DFT results

[r2SCAN+U] Li2Mn2GeO5 (No. 36): net spin moment = 0.00 Bohr magnetons per atom
[r²SCAN] CaTiN2 (P4/nmm), no spin: average volume per atom = 13.4 Å³/atom; vs measured: CaTiN2 (Pmmn): volume 13.41 Å³/atom (293 K, diffraction)
[r²SCAN] InB (No. 166): enthalpy of formation = 0.37 eV/atom
[r²SCAN] Ag3VO4 (No. 160): net spin moment = 0.00 Bohr magnetons per atom
[r²SCAN] Sr5PtC2S2 (No. 12): ρ_calc = 4.25 g/cm³, cohesive energy = 4.80 eV/atom, DOS at the Fermi level = 0.119 per eV per atom
[r2SCAN+rVV10] LiZn2ScS4 (No. 156): enthalpy of formation = -1.49 eV/atom
[r²SCAN] Ba2ScSbO6 (Fm-3m): ρ_calc = 6.42 g/cm³, decomposition energy (negative if stable) = -126 meV/atom, cohesive energy = 5.72 eV/atom; vs measured: Ba2ScSbO6 (tetragonal): density 6.54 g/cm³
[r2SCAN+rVV10] AgInGe2As4 (No. 82): B_0 = 66 GPa
[r2SCAN+U+rVV10] ZnNiSb2O5 (No. 1): calculated E_g = 1.78 eV
[r²SCAN] Zn2SbN3 (No. 44): average volume per atom = 12.9 Å³/atom
[r²SCAN] ScTh3P2O3N (No. 44): enthalpy of formation = -2.75 eV/atom
[r²SCAN] Zn3Be2O5 (P21): ρ_calc = 5.15 g/cm³, decomposition energy (negative if stable) = 33 meV/atom, cohesive energy = 4.76 eV/atom
[r2SCAN+rVV10] Sn2RuSe6 (C2/m): enthalpy of formation = -0.42 eV/atom
[r²SCAN] ZrTiMn2Ge2 (No. 189): net spin moment = 0.91 Bohr magnetons per atom
[r2SCAN+rVV10] YInHfTe5 (No. 11): average volume per atom = 34.0 Å³/atom
[r2SCAN+rVV10] InSbO3 (Pna21): ρ_calc = 6.56 g/cm³, decomposition energy (negative if stable) = 46 meV/atom, cohesive energy = 4.43 eV/atom
[r²SCAN] V6SiB (Pmc21): ρ_calc = 5.81 g/cm³, decomposition energy (negative if stable) = 164 meV/atom, cohesive energy = 5.21 eV/atom, DOS at the Fermi level = 0.59 per eV per atom
[derived from the RPA on formation and cohesion (on r2SCAN's orbitals)] LaIr2Al3 (No. 63): RPA heat of formation per unit mass = 0.814 kJ/g
[r²SCAN] La2BiS (No. 194), (10-11) surface: WF = 3.60 eV
[r2SCAN+rVV10] B14Se5 (No. 63), (001) surface (remark: may be polar): specific surface energy = 0.92 J m-2
[a learned potential, Reuss's bound at 300 K, on a structure that the potential relaxed and DFT didn't] Tc2ZnSi3 (Amm2): bulk modulus in the Reuss approximation at 300 K computed with a machine-learned force field = 211.8 GPa
[r²SCAN] delafossite YCuO2 (No. 166): B_0 = 128 GPa
[r²SCAN] TbMo2Fe10 (No. 71): B_0 = 159 GPa
[r²SCAN] Cr6Ru (R-3m): enthalpy of formation = 0.07 eV/atom